When the CaHgSn(10-10) surface in P6$_{3}$mc, No. 186 (4.2 Å thick film) is calculated with DFT-HSE06, the average DOS within approximately ±0.2 eV of the Fermi level is 0.268 states/eV per atom. When the (100) surface of Cu2InGaSe2Te2 in C2 (11.8 Å film) is calculated with DFT-HSE06, the calculated band gap is 1.71 eV. When Cd replacing Zn (site 1 of 2) in α-zinc orthovanadate (sublattice concentration 1/6) is calculated with DFT-PBEsol, the calculated largest spacing between adjacent energy levels near the Fermi level is 2.702 eV and the calculated energy of the lowest unoccupied state relative to the highest occupied state is 2.702 eV. As measured, undoped Zn3V2O8 (Cmce) has a band gap of 2.96 eV (powder, UV-vis absorption edge with integrating sphere). We ran optB86b-vdW on Sc$_{4}$Mo$_{4}$B$_{3}$C$_{3}$ in P-1, No. 2 (remark: doubtful: it includes the strain energy of another functional's geometry) and found that its E$_{form}$ is -0.38 eV atom⁻¹. When the (010) surface of RuSn4 in Ccce (11.8 Å film) is calculated with DFT-PBEsol, the calculated band gap is 0.00 eV. We ran DFT-HSE06 on a neutral Zr-on-Ag antisite in Zr4Ag in I4/mmm (25-atom cell) and found that its average DOS within approximately ±0.4 eV of the Fermi level is 0.960 states/eV per atom. We ran MS-PBEl on the PtAg(10-11) surface in R-3m, No. 166 (7.2 Å thick film) (remark: doubtful: it includes the strain energy of another functional's geometry) and found that its specific surface energy is 1.38 J/m^2. We ran HSEsol on a (100) thin film of YNi$_{2}$Sb$_{2}$ (thickness ≈ 9 Å, indices referred to the ordered cell, Pd substituted for the outermost Ni) and found that its workfunction is 4.48 eV.